Calculated properties

Task: estimate the r2SCAN meta-GGA result for Ca5La in P4/mmm.
Answer: magnetisation μ0M 0.076 T and spin polarization P at the Fermi energy -14 %

Task: estimate the r2SCAN meta-GGA result for TmNi2Si2 in I4/mmm.
Answer: ε″ (interband, 3 eV) 9.9 and ε″ (interband, 5 eV) 7.8

Task: estimate the r2SCAN meta-GGA result for SrNi2Si2N in I4/mmm, #139.
Answer: magnitude of the N quadrupole coupling constant 0.441 MHz and highest N NQR frequency 0.331 MHz

Task: estimate the r2SCAN meta-GGA result for the 197Au Mössbauer spectrum of YAgAu2 in Fm-3m.
Answer: Mössbauer quadrupole splitting of gold 0.00 mm/s

Q: What does r2SCAN+U give for TiPO4 (titanium(III) phosphate) in C2/c, #15?
A: The average atomic basin volume of titanium from Bader analysis is 8.6 Å3, the average atomic basin volume of phosphorus from Bader analysis is 2.8 Å3 and the average atomic basin volume of oxygen from Bader analysis is 15.4 Å3.

Q: What does r2SCAN meta-GGA give for Sr5Pt2Ag2 in Cmce, #64?
A: The zz component of the Ag electric-field-gradient tensor in its principal axis system is 1.45 ×10²¹ V/m² and the quadrupole asymmetry parameter for silver is 0.81.

Task: estimate the r2SCAN meta-GGA result for Ru (ruthenium) in P63/mmc, #194.
Answer: PDOS(EF) of ruthenium 4d orbitals per eV per atom of Ru 0.99

Q: What does r2SCAN+U give for RbPb2MoF8 in P2/m, #10?
A: The zz component of the Rb electric-field-gradient tensor in its principal axis system is -4.87 ×10²¹ V/m², the quadrupole asymmetry parameter for rubidium is 0.28, the magnitude of the Rb quadrupole coupling constant is 15.7 MHz, the highest Rb NQR frequency is 7.96 MHz, the zz component of the Pb electric-field-gradient tensor in its principal axis system is -17.8 ×10²¹ V/m² and the quadrupole asymmetry parameter for lead is 0.94.

Task: estimate the r2SCAN meta-GGA result for YZr2 in Cmcm, #63.
Answer: σ_abs/V for a small spherical nanoparticle in water at λ = 400–700 nm 14 μm²/μm³ and σ_abs/V for a small spherical nanoparticle in water at λ = 700–1350 nm 4.3 μm²/μm³

Task: estimate the r2SCAN meta-GGA result for MgIr2Cu in C2/m, #12 (remark: metallic, and in good metals electrons carry most of the heat).
Answer: B/G 2.61, vl 4.63 km s⁻¹, transverse sound velocity 2.33 km s⁻¹, mean sound velocity vm 2.62 km s⁻¹, Debye temperature TD 323 K and lower limit of lattice thermal conductivity 0.89 W/m-K

Q: What does r2SCAN meta-GGA give for CaY2Au3In3 in Amm2?
A: The 450 nm reflectance is 50 %, the 550 nm reflectance is 57 %, the 633 nm reflectance is 60 % and the 650 nm reflectance is 60 %.

Task: estimate the r2SCAN meta-GGA result for LaRhSbO6 in P312, #149.
Answer: modulus of rigidity (G) 53.8 GPa, E 144 GPa, transverse contraction ratio 0.34, density 6.14 g/cc, K 141 GPa and elastic anisotropy index Aᵁ 0.68

Q: What does r2SCAN meta-GGA give for Ca2Si (dicalcium silicide) in P63/mmc, #194?
A: The 450 nm reflectance is 53 %, the 550 nm reflectance is 51 %, the 633 nm reflectance is 49 % and the 650 nm reflectance is 48 %.

Q: What does r2SCAN meta-GGA give for Ba2Pd6GaB in R-3m, #166?
A: The atomic volume is 19.5 Å3/atom.

Task: estimate the r2SCAN+rVV10 result for InGaBi in P21/m.
Answer: Re εr at 633 nm wavelength -26 and imaginary part of the dielectric constant at a wavelength of 633 nm 33

Task: estimate the r2SCAN+rVV10 result for Ca2GeSe3 in Immm.
Answer: average electron effective mass 0.17 m₀

Task: estimate the r2SCAN meta-GGA result for BiMoO4F in C2/m, #12.
Answer: zz component of the Bi electric-field-gradient tensor in its principal axis system -13.4 ×10²¹ V/m², quadrupole asymmetry parameter for bismuth 0.02, magnitude of the Bi quadrupole coupling constant 137 MHz, highest Bi NQR frequency 22.9 MHz, zz component of the Mo electric-field-gradient tensor in its principal axis system -3.40 ×10²¹ V/m² and quadrupole asymmetry parameter for molybdenum 0.97

Task: estimate the HSE06 hybrid DFT result for tetradymite Bi2Te2S.
Answer: computed band-gap energy 0.78 eV
When it is measured, the band gap is 0.22 eV (polycrystal, from the Seebeck coefficient against temperature).

Q: What does r2SCAN+rVV10 give for Cs2Br5Cl12 in C2/m, #12?
A: The m*h,b is 9.4 m₀, the hole eff. mass (a direction) is 10 m₀ and the effective hole mass along the ab-plane normal is 32 m₀.

Task: estimate the r2SCAN+U result for Co2O3 (cobaltic oxide) in R-3, #148.
Answer: in-plane (ab) electron effective mass 2.1 m₀ and effective mass of electrons along the crystallographic c axis 1.4 m₀

Task: estimate the r2SCAN meta-GGA result for Ho4CoCd in F-43m, #216.
Answer: atomic volume 24.3 Å3/atom

Q: What does r2SCAN meta-GGA give for SrPd4Bi in F-43m, #216?
A: The density is 10.3 g/cc.

Q: What does r2SCAN+rVV10 give for CrSbSe3 (chromium antimony triselenide) in P21/m, #11?
A: The average atomic basin volume of chromium from Bader analysis is 11.3 Å3, the average atomic basin volume of antimony from Bader analysis is 22.0 Å3 and the average atomic basin volume of selenium from Bader analysis is 29.3 Å3.

Q: What does r2SCAN meta-GGA give for HfNi2As in P63/mmc, #194?
A: The lightness (L*) is 73, the colour parameter a* is 1, the CIELAB yellow-blue coordinate b* is 4 and the chroma C* is 4.

Q: What does r2SCAN+rVV10 give for Rb3InNp2S6 in C2/m, #12?
A: The electron density-of-states effective mass is 0.99 m₀, the effective density of states at the conduction band edge at 300 K is 2.5e+19 cm^-3, the energy difference from the first conduction band to the next with the same spin is 0.88 eV, the energy of the opposite-spin conduction band minimum above the CBM is 0.34 eV, the effective mass of a hole (m*h) is 2.0 m₀ and the DOS effective mass m*_DOS (holes) is 2.0 m₀.

Task: estimate the r2SCAN+rVV10 result for CaSn(H2PO2)6 in R-3, #148.
Answer: bulk modulus B 17 GPa

Task: estimate the r2SCAN+rVV10 shifted to the HSE06 gap result for K2TiTeS2 in Cmcm, #63.
Answer: static index of refraction (electronic only) 2.49, high-frequency dielectric constant 6.22, refractive index n (λ = 589 nm) 3.22, long-wavelength birefringence 0.330, double refraction for 589 nm light 1.406 and lowest photon energy with direct absorption coefficient α_dir ≥ 1 μm⁻¹ 1.94 eV

Task: estimate the r2SCAN+U result for CrTiO4 in P2/c, #13.
Answer: hole mass mh at 9 degrees from [10−1] 1.2 m₀, hole mass mh at 3 degrees from [101] 1.9 m₀ and m*h,b 4.5 m₀

Task: estimate the r2SCAN+U result for SnV6O12 in R-3.
Answer: volume scaling exponent of the magnetic moment 0.33 and K 221 GPa

Task: estimate the r2SCAN meta-GGA result for Ba4YRe2O12 in R-3m, #166.
Answer: average atomic basin volume of barium from Bader analysis 22.3 Å3, average atomic basin volume of yttrium from Bader analysis 11.7 Å3, average atomic basin volume of rhenium from Bader analysis 8.9 Å3 and average atomic basin volume of oxygen from Bader analysis 13.2 Å3

Q: What does r2SCAN meta-GGA give for La2NiIr3As4 in P-4m2, #115?
A: The ρλ along the worst axis is 58.0 ×10⁻¹⁶ Ω m².

Task: estimate the r2SCAN meta-GGA result for Y6NiSe3S2 in C2/m, #12.
Answer: lightness (L*) 59, colour parameter a* 3, CIELAB yellow-blue coordinate b* 6 and chroma C* 6